Simulation summary

BaSe (P6_3/mmc, hexagonal) by r2SCANh → cell volume per atom 36.2 A^3/atom [measured: BaSe (Fm-3m): volume 35.94 Å³/atom (diffraction)]
TaNbMo8 (P4/m), -0.5% biaxial strain in the (100) plane by CHGNet 0.3.0 (machine-learned potential) → cell volume per atom 16.3 A^3/atom
NbAg3 (Fm-3m, cubic) by mBEEF → cell volume per atom 17.1 A^3/atom
monoclinic BaBiO3 (C2/m, monoclinic) by r2SCAN meta-GGA → cell volume per atom 16.6 A^3/atom [measured: volume 16.51 Å³/atom (diffraction)]
ordered In0.75Ga0.25As0.75P0.25 (P4/mmm, tetragonal), +2.4% biaxial strain in the (001) plane by r2SCAN meta-GGA → cell volume per atom 22.3 A^3/atom
zinc-blende BeSe (F-43m, cubic) by r2SCAN meta-GGA → cell volume per atom 17.2 A^3/atom
Sn2Ge5Te7 (R-3m, rhombohedral), -2% uniaxial strain along [0001] by DFT (PBEsol) → cell volume per atom 27.0 A^3/atom
Co2S (Cmcm, orthorhombic) by rev-vdW-DF2 → cell volume per atom 13.8 A^3/atom
AgNCO (P2_1/m, monoclinic), at 4.5 GPa by rev-vdW-DF2 → cell volume per atom 12.8 A^3/atom [measured: AgNCO (P21/m) at ambient pressure: volume 14.89 Å³/atom (diffraction)]
Cs3NbO4 (Imm2, orthorhombic), -0.75% biaxial strain in the (001) plane by vdW-DF → cell volume per atom 27.3 A^3/atom
CaMg2Ir (Cmcm, orthorhombic), -1% biaxial strain in the (001) plane by r2SCAN meta-GGA → cell volume per atom 21.8 A^3/atom
Hg2Zn3STe4 (R3m) by PET-MAD-S 1.6 (machine-learned potential) → cell volume per atom 29.3 A^3/atom